When BaBPF$_{10}$ (space group P$\bar{6}$2m, No. 189) (biaxially strained by +1.5% in the (0001) plane) is calculated with PET-OMAD-S (machine-learned potential), the volume is 15 Å³ per atom.

We ran DFT-PBEsol on MnCr2O4 (space group I41md) (+3% biaxial strain in the (100) plane) and found that its volume is 11 Å³ per atom. In experiments on unstrained MnCr2O4 (Fd-3m), the volume is 10.72 Å³/atom (diffraction).

We ran rev-vdW-DF2 on 1T-PtSe2 (space group P-3m1) and found that its volume is 21 Å³ per atom. Experimentally, it has a volume of 20.18 Å³/atom (diffraction).

When Ga$_3$AlP$_4$ (space group P$\bar{4}$m2, No. 115) is calculated with DFT-PBEsol, the volume is 20 Å³ per atom.

When wurtzite AlAs (biaxially strained by -3% in the (10$\bar{1}$0) plane) is calculated with SevenNet-l3i5+D3(BJ) (machine-learned potential), the volume is 22 Å³ per atom. Experiment gives unstrained AlAs (F-43m) a volume of 22.67 Å³/atom (diffraction).

When ZrHf$_3$O$_8$ (space group C222, No. 21) is calculated with MACE-MPA-0 (machine-learned potential), the volume is 14 Å³ per atom.

We ran DFT-PBE on spinel ZnGa$_2$O$_4$ (space group Fd$\bar{3}$m, No. 227) and found that its volume is 11 Å³ per atom.

We ran PET-OMAD-S (machine-learned potential) on SnSi$_3$C$_2$Ge$_2$ (space group Pm, No. 6) (at 20 GPa) and found that its volume is 14 Å³ per atom.